Simulation summary

* MgZnO2 (P3m1), (11-20) surface, 6.6 Å film: DFT-PBE ionization energy 5.77 eV
* InGa5Te6 (Cm), two-dimensional (2D) nanosheet, layer number N = 1: optB88-vdW ionization energy 5.12 eV
* BaAg2SnS4 (I222), (010) surface, 10.7 Å film: HSEsol ionization energy 6.08 eV
* GeSiN2O (P21), (100) surface, 14.4 Å slab: r2SCAN+rVV10 ionization energy 7.06 eV
* wurtzite GaP (P63mc), (10-10) surface, 13.4 Å slab: DFT-PBE ionization energy 5.22 eV; vs expt.: GaP (F-43m): ionisation energy = 5.83 eV (photothreshold)
* BN (F-43m), (110) surface, 6.4 Å slab: DFT-PBE ionization energy 6.51 eV
* Cd2SeTe (P3m1), (11-20) surface, 4.4 Å slab: HSE06@PBE ionization energy 6.19 eV
* Y2ScAlO6 (P-6m2), (11-20) surface, 7.0 Å slab: LAK ionization energy 5.41 eV
* GeSiO4 (Cmmm), (010) surface, 6.1 Å slab: DFT (LDA) ionization energy 8.12 eV
* Janus PtSSe (P3m1), sheet, 1 layer: rev-vdW-DF2 (remark: doubtful) ionization energy 6.21 eV
* Li3Bi (P63/mmc), (0001) surface, 8.5 Å slab: DFT-HSE06 ionization energy 3.30 eV; vs expt.: Li3Bi (Fm-3m): ionisation energy = 3.6 eV (photoemissive threshold)
* PbZnSe2 (R3m), sheet, 1 layer: MS2 ionization energy 6.14 eV
* Mo3SeS5, two-dimensional (2D) nanosheet: DFT-PBE (remark: doubtful) ionization energy 5.62 eV
* orthorhombic perovskite BaZrS3, (001) surface, 10.6 Å slab: DFT-PBE ionization energy 5.75 eV
* Mo2SSe2Te (P21/m), two-dimensional (2D) nanosheet, 2-layer-thick film: r2SCAN+D3(BJ) ionization energy 5.47 eV
* rock salt SnSe, (001) surface, 15.0 Å slab: BLYP ionization energy 3.75 eV; vs expt.: SnSe (orthorhombic (GeS-type, Pnma)): ionisation energy = 4.92 eV ((100) face, XPS secondary cut-off)
* GeSi5 (Imm2), (100) surface, 5.8 Å film, hydrogen-capped: DFT-r2SCAN ionization energy 4.95 eV
* MgO, thin film exposing the (10-10) face, thickness: approx. 14 Å: DFT (LDA) ionization energy 5.79 eV
* tolbachite (CuCl2) (C2/m), two-dimensional (2D) nanosheet, 3-layer-thick film: PBE0 ionization energy 8.37 eV
* K2Au2GeSe4 (Fddd), (010) surface, 14.0 Å slab: HSE06@PBE ionization energy 5.78 eV
* LiZnN, thin film exposing the (110) face, thickness: approx. 10 Å: rVV10 ionization energy 4.00 eV
* 2H-WTe2 (P63/mmc), sheet, 4 layers: HSE06@PBE ionization energy 4.73 eV
* HfZrSSe3 (Pm), two-dimensional (2D) nanosheet, layer number N = 1: DFT (LDA) ionization energy 5.85 eV
* MgV2O6 (C2/m), (010) surface, 6.9 Å slab: BLYP ionization energy 7.44 eV
* GaAl2Sb3 (P3m1), (11-20) surface, 8.8 Å film: DFT-PBE ionization energy 4.75 eV
* Ge2Bi3SbTe8 (Pm), two-dimensional (2D) nanosheet, 2-layer-thick film: DFT (LDA) (remark: doubtful) ionization energy 4.97 eV
* InGaSSe, two-dimensional (2D) nanosheet: DFT-HSE06 (remark: doubtful) ionization energy 6.42 eV
* HfTiO4 (P21/m), (010) surface, 3.8 Å slab: HSEsol ionization energy 8.77 eV
* B1 YN, (110) surface, 3.4 Å slab: DFT-PBEsol ionization energy 2.71 eV
* In2AlPSb2 (P3m1), (11-20) surface, 4.4 Å film: DFT-PBEsol ionization energy 5.20 eV
* TiO2(B) (C2/m), (001) surface, 6.3 Å slab: DFT-PBE ionization energy 6.87 eV; vs expt.: TiO2 (P42/mnm): ionisation energy = 7.36 eV (single crystal, (001) face, photoelectron spectroscopy)
* rock salt BaO (Fm-3m), (001) surface, 16.8 Å slab: HSE06@PBE ionization energy 4.26 eV; vs expt.: BaO (Fm-3m): ionisation energy = 5 eV (photoemission threshold)